{"compound": "BiBO3", "space_group": "R3", "method": "HSE", "volume [Å³/atom]": 13.7, "measured": "BiBO3 (P21/c): volume = 13.07 Å³/atom (diffraction)"}
{"compound": "KYbAu2Sb2", "space_group": "P-3m1", "method": "r2SCAN+rVV10", "remark": "the magnetic order is undecided", "magnetic moment [μB/atom]": 0.07}
{"compound": "HfZnAl2", "space_group": "I4/mmm", "method": "r²SCAN", "formation energy [eV/atom]": -0.34}
{"compound": "Zr3Rh4", "space_group": "R-3", "method": "r²SCAN", "Fermi velocity [10⁵ m/s]": 2.55}
{"compound": "TaNbSe2Cl2", "space_group": "Pmn21", "method": "r²SCAN", "density-of-states mass of the electrons [mₑ]": 1.99, "electron mass in the lightest direction [mₑ]": 0.70, "electron mass in the heaviest direction [mₑ]": 0.74, "electrons' distance to the next band at their edge [eV]": 0.10, "density-of-states mass of the holes [mₑ]": 1.22, "hole mass in the lightest direction [mₑ]": 0.54}
{"compound": "KCl3", "space_group": "C2/m", "method": "r2SCAN+rVV10", "density [g/cm³]": 1.92, "energy above competing phases [meV/atom]": 50, "cohesive energy [eV/atom]": 2.45}
{"compound": "wurtzite MgS", "space_group": "P63mc", "method": "r²SCAN", "electronic permittivity": 3.76, "measured": "MgS (rock salt, Fm-3m): electronic permittivity = 5.1"}
{"compound": "B19 VPt", "method": "r²SCAN", "volume [Å³/atom]": 14.3, "measured": "VPt (P4/mmm): volume = 14.08 Å³/atom (diffraction)"}